{"compound": "ordered Sn0.5Si0.5O2", "space_group": "C2, no. 5", "method": "PW91", "average electron effective mass [m_0]": 0.65}
{"compound": "Hf2WTiO8", "space_group": "Cmm2, no. 35", "system": "-3.6% strain applied along the [001] axis", "method": "DFT-PBEsol", "maximum first-shell bond length around hafnium [Å]": 2.093, "strain averaged over the two transverse directions [%]": 1.233}
{"compound": "ordered In0.5Ga0.5N", "space_group": "Pmn21, no. 31", "method": "DFT-PBE", "atomic volume [A^3/atom]": 14}
{"compound": "ordered CdSe0.5S0.25Te0.25", "space_group": "Pmm2, no. 25", "system": "-3% strain applied along the [100] axis", "method": "DFT-r2SCAN", "average electron effective mass [m_0]": 0.10}
{"compound": "ordered Si0.625Ge0.375", "space_group": "P-43m, no. 215", "system": "[110] axis strained by -2.25%, remaining dimensions unchanged", "method": "DFT-PBEsol", "mean nearest-neighbour distance [Å]": 2.358, "shortest center-to-vertex distance in the Ge coordination polyhedron [Å]": 2.377, "maximum first-shell bond length around germanium [Å]": 2.392}
{"compound": "gallium nitride", "space_group": "P-6m2, no. 187", "method": "DFT (LDA)", "remark": "doubtful: it relaxed to a cell whose proportions differ from the given one's by over 8%", "computed smallest direct gap [eV]": 1.079, "experimental value": "GaN (hexagonal, P63mc): band gap 3.4 eV"}
{"compound": "ordered Ga0.5Al0.5Bi", "space_group": "P-4m2, no. 115", "method": "WC", "atomic volume [A^3/atom]": 32}
{"compound": "ScAgOS", "space_group": "I-4m2, no. 119", "method": "DFT-PBE", "remark": "doubtful: the gap is so narrow that the bands may be inverted", "average electron effective mass [m_0]": 0.33}
{"compound": "ordered PbS0.375Se0.625", "space_group": "Pm, no. 6", "system": "(001) plane strained biaxially by +1.6%", "method": "DFT-HSE06", "computed band gap [eV]": 0.9}
{"compound": "LaCrGe3", "space_group": "P63/mmc, no. 194", "method": "r2SCAN+rVV10", "net magnetic moment μ [μ_B/atom]": 0.4, "experimental value": "saturation moment per atom 0.25 μB (hexagonal)"}
{"compound": "Mn5Pd", "space_group": "P-3m1", "system": "on the lattice of Co5Pd", "method": "DFT-PBE", "remark": "doubtful", "N(E) within ~0.4 eV of EF [states/eV per atom]": 1.367}
{"compound": "BaCaHf2O6", "space_group": "Fm-3m", "method": "MACE-MPA-0 (machine-learned potential)", "lowest optical phonon frequency at Γ (imaginary shown as negative) [cm^-1]": -177.8}
{"compound": "ZnCNi3", "space_group": "Pm-3m", "method": "DFT (LDA)", "atomic volume [A^3/atom]": 10}
{"compound": "ordered PbS0.25Se0.75", "space_group": "Pmm2, no. 25", "method": "GW (G₀W₀@PBEsol)", "remark": "doubtful: the step to a band edge, which was taken from another method's bands, may not hold here", "computed band gap [eV]": 0.5}
{"compound": "Mo3ReS8", "space_group": "P-6m2", "system": "at 1.5 GPa", "method": "r2SCAN+D3(BJ)-ATM", "N(E) within ~0.4 eV of EF [states/eV per atom]": 0.254}
{"compound": "ordered PbHf0.5Ti0.5O3", "space_group": "I4mm, no. 107", "system": "pressurized to 5 GPa", "method": "DFT-PBEsol", "remark": "without LO-TO splitting", "ω_max(Γ) [cm^-1]": 842}